Simulation summary

DFT (LDA) gives rock salt potassium iodide a Poisson's ratio (Hill average) of 0.302, a longitudinal speed of sound in a polycrystal of 2.732 km/s, a transverse speed of sound in a polycrystal of 1.455 km/s and an elastic Debye temperature of 142.1 K. As measured, it has a Poisson's ratio of 0.3, a longitudinal speed of sound of 2.498 km/s (rock salt, single crystal, 300 K, Hill average of single-crystal constants, ultrasonic pulse), a transverse speed of sound of 1.371 km/s (NaCl structure, polycrystal, derived from elastic constants and density, VRH average) and a Debye temperature of 131 K (calorimetric, limit T to 0 K).
DFT-PBEsol predicts that L12 LaTl3 [Pm-3m] has a Poisson's ratio (Hill average) of 0.304, a longitudinal speed of sound in a polycrystal of 2.772 km/s, a transverse speed of sound in a polycrystal of 1.470 km/s and an elastic Debye temperature of 162.0 K.
DFT-PBEsol gives B1 potassium fluoride a Poisson's ratio (Hill average) of 0.272, a longitudinal speed of sound in a polycrystal of 4.749 km/s, a transverse speed of sound in a polycrystal of 2.659 km/s and an elastic Debye temperature of 331.9 K. When it is measured, the Poisson's ratio is 0.275 (isotropic average of measured elastic constants), the longitudinal speed of sound is 4.651 km/s (rock salt, 298 K, Hill average of single-crystal constants, ultrasonic pulse), the transverse speed of sound is 2.571 km/s (rock salt, 295 K, Hill average of single-crystal constants, ultrasonic pulse) and the Debye temperature is 336 K (from elastic constants at 4.2 K).
DFT-PBEsol gives rock salt barium sulfide a Poisson's ratio (Hill average) of 0.264, a longitudinal speed of sound in a polycrystal of 4.297 km/s, a transverse speed of sound in a polycrystal of 2.432 km/s and an elastic Debye temperature of 253.9 K.
PET-OMAD-S (machine-learned potential) gives B1 lead selenide a Poisson's ratio (Hill average) of 0.303, a longitudinal speed of sound in a polycrystal of 3.027 km/s, a transverse speed of sound in a polycrystal of 1.609 km/s and an elastic Debye temperature of 175.3 K. In experiments on it, the Poisson's ratio is 0.291 (isotropic average of measured elastic constants), the longitudinal speed of sound is 3220 m/s (NaCl type), the transverse speed of sound is 1750 m/s (300 K, ultrasonic pulse-echo) and the Debye temperature is 138 K (200 K, calorimetric).
PET-OMAD-S (machine-learned potential) predicts that Mg2Si [Fm-3m] has a Poisson's ratio (Hill average) of 0.186, a longitudinal speed of sound in a polycrystal of 7.260 km/s, a transverse speed of sound in a polycrystal of 4.508 km/s and an elastic Debye temperature of 535.7 K. Experimentally, it has a Poisson's ratio of 0.18 and a Debye temperature of 450 K (300 K).
DFT-PBEsol predicts that cubic Sr2Si [Fm-3m] has a Poisson's ratio (Hill average) of 0.254, a longitudinal speed of sound in a polycrystal of 4.185 km/s, a transverse speed of sound in a polycrystal of 2.404 km/s and an elastic Debye temperature of 241.4 K.
DFT-PBEsol gives antifluorite Li2S [Fm-3m] (at 15 GPa) a Poisson's ratio (Hill average) of 0.299, a longitudinal speed of sound in a polycrystal of 8.492 km/s, a transverse speed of sound in a polycrystal of 4.543 km/s and an elastic Debye temperature of 660.1 K.
DFT (LDA) predicts that galena (lead sulfide) has a Poisson's ratio (Hill average) of 0.277, a longitudinal speed of sound in a polycrystal of 3.728 km/s, a transverse speed of sound in a polycrystal of 2.071 km/s and an elastic Debye temperature of 234.6 K. Experiment gives it a Poisson's ratio of 0.28 (galena, isotropic mean value for mineral), a longitudinal speed of sound of 3450 m/s (300 K, ultrasonic pulse-echo), a transverse speed of sound of 1910 m/s (NaCl type) and a Debye temperature of 227 K (200 K, calorimetric).
DFT-PBEsol gives La3ScN [Pm-3m] a Poisson's ratio (Hill average) of 0.262, a longitudinal speed of sound in a polycrystal of 4.239 km/s, a transverse speed of sound in a polycrystal of 2.406 km/s and an elastic Debye temperature of 267.5 K.
DFT-PBEsol predicts that B20 PtAl [P213] (at 7.5 GPa) has a Poisson's ratio (Hill average) of 0.330, a longitudinal speed of sound in a polycrystal of 5.223 km/s, a transverse speed of sound in a polycrystal of 2.634 km/s and an elastic Debye temperature of 365.4 K.
DFT-r2SCAN gives WMo3 [P2/m] a Poisson's ratio (Hill average) of 0.294, a longitudinal speed of sound in a polycrystal of 6.106 km/s, a transverse speed of sound in a polycrystal of 3.300 km/s and an elastic Debye temperature of 437.8 K.